Compound	Symmetry	Case	Method	Remark	Result	expt.
Zr4NbN5	R-3m	neutral Zr vacancy (site 1 of 2), 30-atom cell	DFT-r2SCAN	doubtful: the average over energy may be far from the value at the Fermi level itself, and can even change the other way	density of states N(E) averaged over approximately EF ± 0.4 eV 0.314 states/eV per atom	-
monoclinic Sc6O5	C2/m	V_{O}^{0} (site 2 of 3), 33-atom cell	DFT-HSE06	-	density of states N(E) averaged over approximately EF ± 0.4 eV 0.405 states/eV per atom	-
monoclinic Ca3Mg3In8	C2/m	V_{Mg}^{0} (next to 6 In and 2 Mg), 28-atom cell	DFT-r2SCAN	-	average outward displacement of the defect's nearest neighbors -0.122 Å; max. displacement of host atoms 0.405 Å	-
trigonal NaLiSiH6	P312	-	DFT-HSE06	-	calculated widest DOS gap near the Fermi level EF 3.438 eV; calculated HOMO-LUMO gap 3.438 eV	-
orthorhombic Au2Al (0 1 0)	Cmc21	8.9 Å film	BEEF-vdW	-	density of states N(E) averaged over approximately EF ± 0.2 eV 0.378 states/eV per atom	-
trigonal Sr2NH	P-3m1	-	MACE-MPA-0 (machine-learned potential)	-	average volume per atom 20.6 Å³ per atom	-
trigonal RhCu2 (0001)	P-3m1	12.5 Å film	DFT-r2SCAN	-	surface energy σ 1.84 J/m^2	-
stannite Cu2ZnSnS4	-	Ru_{Cu}, 1 in 8	DFT-HSE06	-	calculated widest DOS gap near the Fermi level EF 0.790 eV; calculated HOMO-LUMO gap 0.790 eV; total spin magnetic moment of the cell 3 Bohr magnetons; largest local spin magnetic moment μ_spin 2.020 Bohr magnetons	-
orthorhombic Rh6Zn5B (0 0 1)	Immm	12.2 Å film	DFT-HSE06	-	density of states N(E) averaged over approximately EF ± 0.2 eV 0.348 states/eV per atom	-
monoclinic GeTe2 (0 0 1)	C2/c	17.2 Å film	AM05	-	conduction band minimum below the vacuum level 4.73 eV	-
triclinic ordered Al0.1In0.3Ga0.6P	P1	-	DFT (LDA)	doubtful: it includes the strain energy of another functional's geometry	mixing energy relative to In2Ga3P5 and Al2Ga3P5 in the Imm2 structure -0.119 meV/atom	-
SrMg2I6	C2/m	-	r2SCAN+D3(BJ)	-	formation energy per atom -1.69 eV atom⁻¹	-
orthorhombic ZnAs2	Pna21	-	DFT-HSE06	-	calculated electronic band gap 1.68 eV	ZnAs2 (P21/c): band gap = 1.05 eV (a direct gap, at an unstated temperature, from exciton absorption spectra)
monoclinic Si	C2/m	V_{Si}^{0} (site 2 of 3), 54-atom cell, from the pure elements	DFT-r2SCAN	doubtful	ΔEf 3.79 eV	-
monoclinic SrCa2Pt8Pd	C2/m	Pd_{Pt}^{0} (7-fold site), 36-atom cell, from the pure elements	GAM	doubtful: it includes the strain energy of another functional's geometry	ΔEf 0.27 eV	-
monoclinic Fe3Co2Pt3Ni4	Pm	V_{Ni}^{0} (next to 2 Co, 4 Fe and 6 Ni), 24-atom cell, from the pure elements	DFT-HSE06	doubtful: it includes the strain energy of another functional's geometry	ΔEf 2.24 eV	-